* CaFeOTe [P2_1/m, no. 11]: PBE0 net magnetic moment μ 0.00 μB/atom
* BeZnSe2 [P-4m2]: r2SCAN+D3(BJ) low-frequency dielectric constant 8.5
* phosphorus [P2/m, no. 10]: HSE06+D3(BJ) atomic volume 18.1 Å3/atom; vs experiment: P (Cmce): volume = 19.03 Å³/atom (293 K, diffraction)
* RuNi2Ga3 [P4/mmm, no. 123]: r2SCAN calculated energy gap 0.00 eV
* chalcopyrite magnesium silicon nitride, uniaxial [110] strain of +4.5%: PBEsol atomic volume 10.7 Å3/atom
* magnesium cyanamide [P6_3/mmc, no. 194], uniaxial [1-100] strain of -2.4%: HSE06+BSE EB of the lowest-lying direct exciton 1.197 eV, RI at 589 nm (incl. excitons) 1.931
* CaAu2AgZn2 [P-3m1, no. 164]: r2SCAN+rVV10 formation enthalpy -0.43 eV atom⁻¹
* V5WN6 [P-62m]: revTPSS (remark: doubtful: it includes the strain energy of another functional's geometry) ΔH_mix relative to WN (P-6m2) and VN (P-6m2) -63.29 meV atom⁻¹
* PoAlGaTe4 [I-4, no. 82]: DSH calculated smallest direct gap 2.333 eV
* CaAgP [F-43m, no. 216]: M05-2X calculated energy gap 2.96 eV
* CsRb3Ca4As2Sb2 [I4mm, no. 107]: PBEsol ε∞ (isotropic average) 6.210, polarization-averaged long-wavelength refractive index 2.492
* barium metatantalate [P-31m, no. 162]: BLYP C13 52.56 GPa, C33 92.88 GPa, C44 29.53 GPa, νH 0.323, polycrystalline longitudinal sound velocity 4.628 km/s, transverse acoustic velocity vT in polycrystalline form 2.368 km/s
* BaRuAs [P4/nmm, no. 129]: MACE-MPA-0 (machine-learned potential) B0 29 GPa
* ZrNi2Si2 [I4/mmm, no. 139]: PET-OMAD-S (machine-learned potential) (remark: without LO-TO splitting) ω_max(Γ) 492 1/cm
* Sc2ZnGa [Fm-3m, no. 225]: HSEsol atomic volume 18.1 Å3/atom
* CaB2HfO6 [R-3c]: SCAN+rVV10 formation enthalpy -3.30 eV atom⁻¹